Computed values

orthorhombic In<sub>5</sub>PAs<sub>3</sub>Sb [Imm2, No. 44] / HSEsol / calculated direct gap E<sub>g</sub>,dir 0.208 eV
monoclinic AgCd<sub>2</sub>GaSe<sub>4</sub> [Cm, No. 8], (010) face, 10.4 Å thin film / HSE03 / calculated direct gap E<sub>g</sub>,dir 1.696 eV [lab value: bulk AgCd2GaSe4 (Pmn21): band gap 1.7 eV (293 K, optical absorption edge)]
orthorhombic ordered PbSe<sub>0.4</sub>Te<sub>0.6</sub> [Immm, No. 71], (100) face, 8.9 Å thin film / HSE06 hybrid DFT (remark: doubtful: the cells may differ in a second way, such as a distortion that only some of them made, so their differences needn't come from the stated change) / calculated direct gap E<sub>g</sub>,dir 1.367 eV
ScAgSe2 [P212121], (001) surface, 6.5 Å film / HSE06 hybrid DFT / calculated direct gap E<sub>g</sub>,dir 2.970 eV
rhombohedral MgLa<sub>2</sub>HfO<sub>6</sub> [R-3, No. 148], (11-20) face, 8.6 Å thin film / HISS / calculated direct gap E<sub>g</sub>,dir 5.692 eV
monoclinic Ag<sub>2</sub>Ga<sub>2</sub>SSe<sub>3</sub> [C2, No. 5], (100) face, 5.4 Å thin film / HISS / calculated direct gap E<sub>g</sub>,dir 2.970 eV
KSnH [Ama2] / sX-LDA / calculated direct gap E<sub>g</sub>,dir 0.509 eV / direction-averaged hole mass m<sub>h</sub> (harmonic mean) 0.367 mₑ
orthorhombic ordered Cd<sub>0.5</sub>Zn<sub>0.5</sub>Te [Pmc2<sub>1</sub>, No. 26] / PBEsol+D3(BJ) / calculated direct gap E<sub>g</sub>,dir 0.752 eV
YGaI4 [C2/m], sheet, 1 layer / HSE06 hybrid DFT / calculated direct gap E<sub>g</sub>,dir 2.158 eV / direction-averaged hole mass m<sub>h</sub> (harmonic mean) 0.617 mₑ
rhombohedral Ca<sub>2</sub>NBr [R-3m, No. 166], (11-20) face, 3.7 Å thin film / HSE06@PBE / calculated direct gap E<sub>g</sub>,dir 1.967 eV
monoclinic BaC<sub>2</sub> [C2/c, No. 15], (010) face, 7.1 Å thin film / HSE06 hybrid DFT (remark: doubtful: the cells may differ in a second way, such as a distortion that only some of them made, so their differences needn't come from the stated change) / calculated direct gap E<sub>g</sub>,dir 3.223 eV
monoclinic ScSe<sub>2</sub> [C2/m, No. 12] / TASK / calculated direct gap E<sub>g</sub>,dir 1.554 eV
rhombohedral PbCdSTe [R3m, No. 160], (11-20) face, 4.2 Å thin film / HSE06@PBE / calculated direct gap E<sub>g</sub>,dir 2.858 eV
monoclinic TiMo<sub>2</sub>S<sub>6</sub> [Cm, No. 8], 2D slab, 1-layer slab / HSE06+D3(BJ) / calculated direct gap E<sub>g</sub>,dir 0.606 eV
orthorhombic YFBr<sub>2</sub> [Immm, No. 71], 2D slab, 4-layer / HSE06+D3 / calculated direct gap E<sub>g</sub>,dir 5.089 eV
rhombohedral Cd<sub>4</sub>SnS<sub>4</sub>Se [R3m, No. 160], (11-20) face, 7.8 Å thin film / HSE06 hybrid DFT / calculated direct gap E<sub>g</sub>,dir 1.187 eV
AlB2PAs2 [Imm2] / GW (G0W0@PBEsol) / calculated direct gap E<sub>g</sub>,dir 1.880 eV
hexagonal ZnIn<sub>2</sub>S<sub>4</sub> [P6<sub>3</sub>mc, No. 186], 2D slab, 2-layer / HSE06 hybrid DFT (remark: doubtful: the k-points may have missed a band edge, or a crossing of bands) / calculated direct gap E<sub>g</sub>,dir 0.208 eV [lab value: ZnIn2S4 (hexagonal layered, P63mc): band gap 2.88 eV (few layers, 20 layers, optical absorption)]
monoclinic ordered Sn<sub>0.8</sub>Ge<sub>0.2</sub>Se<sub>2</sub> [C2/m, No. 12], 2D slab, 2-layer / rVV10 / calculated direct gap E<sub>g</sub>,dir 0.265 eV
BaPdTe, (110)-oriented slab, thickness: approx. 11 Å, indexing: ordered cell, substitution: Sr for outermost Ba / HISS / calculated direct gap E<sub>g</sub>,dir 1.292 eV
TlCdBr3 [Pnma], (010) surface, 4.1 Å film / HISS / calculated direct gap E<sub>g</sub>,dir 5.101 eV
tetragonal AgZn<sub>2</sub>GaS<sub>4</sub> [I-42m, No. 121], (100) face, 5.5 Å thin film / r2SCAN meta-GGA / calculated direct gap E<sub>g</sub>,dir 2.094 eV
HgGa<sub>2</sub>Se<sub>2</sub>, (010)-oriented slab, ~9 Å thick ({11-20} of the parent hexagonal lattice), outermost Se replaced by S / TASK / calculated direct gap E<sub>g</sub>,dir 1.913 eV
monoclinic ordered WS<sub>1.5</sub>Te<sub>0.5</sub> [Cm, No. 8], 2D slab, 2-layer / HSE06+D3(BJ) / calculated direct gap E<sub>g</sub>,dir 1.073 eV
rhombohedral ordered CdSe<sub>0.75</sub>Te<sub>0.25</sub> [R3m, No. 160], (11-20) face, 8.7 Å thin film / HSE06 hybrid DFT / calculated direct gap E<sub>g</sub>,dir 2.132 eV
orthorhombic AlSiP<sub>3</sub> [Pnma, No. 62], (001) face, 12.1 Å thin film / r2SCAN meta-GGA / calculated direct gap E<sub>g</sub>,dir 0.884 eV
MgCN<sub>2</sub>, (11-20)-oriented slab, ~8 Å thick, outermost Mg replaced by Ba / HSE06 hybrid DFT / calculated direct gap E<sub>g</sub>,dir 2.782 eV
orthorhombic BaSrCdPBi [Cmc2<sub>1</sub>, No. 36], (100) face, 9.2 Å thin film / HISS / calculated direct gap E<sub>g</sub>,dir 0.979 eV
orthorhombic NaCaClBr<sub>2</sub> [Cmcm, No. 63], (100) face, 4.1 Å thin film / HSEsol / calculated direct gap E<sub>g</sub>,dir 5.130 eV
SbBO3 [P-1], sheet, 4 layers / DFT-LDA / calculated direct gap E<sub>g</sub>,dir 3.407 eV
tetragonal Rb<sub>2</sub>TeBr<sub>6</sub> [I4/m, No. 87] / HSEsol / calculated direct gap E<sub>g</sub>,dir 3.002 eV
orthorhombic CaPbO<sub>3</sub> [Pnma, No. 62], (100) face, 8.9 Å thin film / HISS / calculated direct gap E<sub>g</sub>,dir 2.239 eV